Simulation summary

When ζ-FeZn13 is calculated with GGA-PBE, the net magnetization is 0.05 μB/atom.
We ran LDA on Se (P3121, No. 152) ((0001) biaxial strain, ε = +1%) and found that its volume per atom is 23.3 Å3/atom. As measured, unstrained Se (P3121) has a volume of 27.26 Å³/atom (diffraction).
When Cd5ZnS6 (P3m1) (+0.5% biaxial strain in the (0001) plane) is calculated with GGA-PBEsol, the out-of-plane strain normal to (0001) is -0.434 %.
We ran LDA on NbSi2Zr (Pmmm, No. 47) and found that its ΔHf is -0.49 eV/atom.
When In3S3Sb (R3c, No. 161) is calculated with PET-OMAD-S (machine-learned potential), the lowest zone-centre optic mode frequency (negative when imaginary) is 43.87 cm⁻¹.
We ran MACE-MPA-0 (machine-learned potential) on CoPd3Si4 (Pm, No. 6) and found that its volume per atom is 13.9 Å3/atom.
We ran GGA-PBEsol on BrN2PTa2 (Pc, No. 7) (remark: doubtful: it includes the strain energy of another functional's geometry) and found that its ΔHf is -0.75 eV/atom.
When Ru3Sb (Pmmn, No. 59) is calculated with GGA-PBEsol, the volume per atom is 14.8 Å3/atom.
We ran r²SCAN on C2HfSi (P63mc, No. 186) ((10-10) biaxial strain, ε = +1.5%) and found that its static εr is 17.0.
We ran r2SCAN+D3(BJ) on ScAlN2 (P4/mmm) (+1.6% biaxial strain in the (100) plane) and found that its energy difference ΔE with respect to the unstrained lattice is 8.785 meV atom⁻¹ and its average in-plane normal stress (+ tensile, − compressive) is 8.671 GPa.
When ordered Ti0.5Zr0.5N (P4/mmm, No. 123) (under 4 GPa) is calculated with GGA-PBE (remark: without LO-TO splitting), the ω_max(Γ) is 570 cm⁻¹.
When CuN2Si (I-42d, No. 122) (under 2.5 GPa) is calculated with PET-OMat-S (machine-learned potential), the volume per atom is 10.1 Å3/atom.
We ran r²SCAN on ordered Si0.5Ge2.5N4 (Pm, No. 6) (remark: doubtful) and found that its hole conductivity effective mass (directional harmonic mean) is 6.428 m₀.
We ran GGA-PBEsol on CrFe3O6 (R3, No. 146) ((0001) biaxial strain, ε = -1%) and found that its net magnetization is 0.20 μB/atom.
We ran r²SCAN on Cs (Im-3m) and found that its density of electronic states g(E) within roughly 0.2 eV on either side of the Fermi level is 1.167 states/eV per atom and its average band velocity magnitude at EF is 6.182 10⁵ m/s.
We ran GGA-PBEsol on FeNi3 (Pmmm, No. 47) and found that its net magnetization is 1.11 μB/atom. In experiments on FeNi3 (Cu3Au type, Pm-3m), the saturation moment per atom is 1.2 μB (ordered, approximate).
When Heusler CuNi2Sn is calculated with PET-OMat-S (machine-learned potential), the ΔHf is -0.14 eV/atom.
We ran GGA-PBE on Hf3Se4Te2 (C2/m, No. 12) (under 1.5 GPa) and found that its volume per atom is 27.2 Å3/atom.
We ran revPBE on Pb2SSe (P4/mmm) and found that its theoretical Eg is 0.48 eV. Measurements on PbS0.5Se0.5 (alloy, Fm-3m) find a band gap of 0.33 eV (300 K).
We ran vdW-DF-cx on MoNbTe4 (P-6m2, No. 187) ((0001) biaxial strain, ε = +3.6%) and found that its theoretical Eg is 0.00 eV.
We ran GGA-PBEsol on CoNi2Al (R-3m) (on the lattice of CoCu2Al) and found that its nearest-neighbor distance averaged over all atoms is 2.546 angstrom and its Ni-site bond length averaged over the 12 nearest neighbours is 2.569 angstrom.
We ran GGA-PBEsol on a 2D sheet of ordered SnS0.5Se0.5 and found that its mean in-plane stiffness (2D Young's modulus) is 37.50 N/m.
When AgSb3 (Pm-3m, No. 221) (same cell size and shape as AgBi3) is calculated with r²SCAN, the density of electronic states g(E) within roughly 0.2 eV on either side of the Fermi level is 0.755 states/eV per atom.
When ordered W0.5Mo0.5S2 (P-6m2, No. 187) (under 1 GPa) is calculated with SevenNet-0+D3(BJ) (machine-learned potential), the lowest zone-centre optic mode frequency (negative when imaginary) is 31.20 cm⁻¹.
We ran MS2 on VMoO5 (I4mm) (remark: doubtful: it includes the strain energy of another functional's geometry) and found that its ΔHf is -2.04 eV/atom.
When CoCu (P-6m2) is calculated with r²SCAN, the density of electronic states g(E) within roughly 0.2 eV on either side of the Fermi level is 0.508 states/eV per atom, the average band velocity magnitude at EF is 5.433 10⁵ m/s, the spin polarization near EF is -44.28 % and the maximum spin magnetic moment on a single atom is 1.868 Bohr magnetons.
We ran GGA-PBE on Al5CuPt2 (Pm, No. 6) and found that its volume per atom is 15.1 Å3/atom.
When O2Rh (I41/amd, No. 141) is calculated with GGA-PBE, the density of electronic states g(E) within roughly 0.2 eV on either side of the Fermi level is 0.746 states/eV per atom.
When Hf3CN2 (Cmcm) is calculated with PET-OMat-S (machine-learned potential), the shear sound speed (polycrystalline) is 3.487 km/s and the Debye temperature from elastic constants is 503.0 K.
When Ca7Ir2NiO12 (R32, No. 155) is calculated with PBE+U, the ΔHf is -2.55 eV/atom.
When Rb6ClBr5 (C2/m) (-0.5% biaxial strain in the (100) plane) is calculated with MACE-MPA-0 (machine-learned potential), the energy difference ΔE with respect to the unstrained lattice is 0.191 meV atom⁻¹ and the average in-plane normal stress (+ tensile, − compressive) is -0.172 GPa.
When B3NP2 (P3m1) (+1.5% uniaxial strain along [11-20]) is calculated with GGA-PBE, the mean transverse strain ε_trans is -0.258 %.